Computed values

We ran PBEsol on HfSi2GeO8 (No. 35) and found that its V/N is 9.4 Å^3/atom.
When BaMg2O3 (Immm) (at 8 GPa) is calculated with r2SCAN, the V/N is 12.4 Å^3/atom.
When In4SeS3 (No. 8) is calculated with r²SCAN+rVV10+SOC, the V/N is 27.3 Å^3/atom.
We ran r2SCAN on Cu2MgSiSeTe3 (No. 8) and found that its V/N is 26.2 Å^3/atom.
When InGaSeTe (No. 1) is calculated with r²SCAN+D3(BJ), the V/N is 29.4 Å^3/atom.
We ran r2SCAN on GaScN2 (No. 12) and found that its V/N is 10.5 Å^3/atom.
We ran CAM-B3LYP on Cd3HgBe2Te6 (P3m1) and found that its V/N is 31.1 Å^3/atom.
When TiNi3 (P63/mmc) is measured, the volume is 11.67 Å³/atom (diffraction). We ran r²SCAN+rVV10 on gamma′-TiNi3 and found that its V/N is 11.3 Å^3/atom.
When B2AsSb (No. 160) is calculated with LDA, the V/N is 15.5 Å^3/atom.
When Sr2AuIn3 (No. 8) is calculated with HISS, the V/N is 28.2 Å^3/atom.
We ran PBEsol on Si4GeSn3 (No. 35) ((001)-plane biaxial strain: +3%) and found that its V/N is 26.1 Å^3/atom.
When GeSi2C3 (No. 8) ((001)-plane biaxial strain: +2%) is calculated with r2SCAN, the V/N is 11.7 Å^3/atom.
Experiment gives CaAuSb (P63/mmc) a volume of 23.85 Å³/atom (diffraction). We ran PBEsol on CaAuSb (No. 38) and found that its V/N is 25.3 Å^3/atom.
We ran r2SCAN on Ba4O3 (No. 215) ((111)-plane biaxial strain: +2.4%) and found that its V/N is 32.5 Å^3/atom.
We ran HSE06 on Fe7Co (No. 229) and found that its V/N is 12.1 Å^3/atom.
In experiments on SnO2 (P42/mnm), the volume is 11.92 Å³/atom (diffraction). When columbite-type SnO2 is calculated with MACE-MPA-0 (machine-learned potential), the V/N is 12.3 Å^3/atom.
When Sr4GeS5 (No. 79) is calculated with optB88-vdW, the V/N is 26.8 Å^3/atom.
We ran r2SCAN on NaGeO6I (P312) and found that its V/N is 12.5 Å^3/atom.
We ran HISS on TaRuAl (Cmcm) and found that its V/N is 15.4 Å^3/atom.
When CrMn2Ni (No. 225) is calculated with LDA (remark: doubtful), the V/N is 10.6 Å^3/atom.
When CsPbBr3 (Pnma) is measured, the volume is 39.66 Å³/atom (293 K, diffraction). When orthorhombic CsPbBr3 (No. 62) is calculated with r2SCAN, the V/N is 38.5 Å^3/atom.
We ran vdW-DF-C09 on VPd2Zn (No. 123) and found that its V/N is 13.7 Å^3/atom.
As measured, VIr3 (Pm-3m) has a volume of 13.85 Å³/atom (diffraction). When VIr3 (P63/mmc) is calculated with r2SCAN, the V/N is 13.8 Å^3/atom.
When In4GaAs4Sb (No. 119) ((001)-plane biaxial strain: -0.75%) is calculated with HSE06, the V/N is 28.3 Å^3/atom.